Calculated properties

NaBeP [P-6m2] was studied in GGA-PBEsol, where its V/N equals 17 Å3/atom.
Within GGA-PBEsol, Pb3SSe2 [C2/m] is found to have a V/N of 27 Å3/atom.
Within PET-OMat-S (machine-learned potential), RbAu3Ge [R3m] is found to have a V/N of 26 Å3/atom.
orthorhombic CuGeO3 [Pmma] (-1% biaxial strain in the (001) plane) was studied in MACE-MPA-0+D3(BJ) (machine-learned potential) (remark: not the ground state), where its V/N equals 12 Å3/atom. Measurements on unstrained CuGeO3 (Pmma) find a volume of 11.98 Å³/atom (diffraction).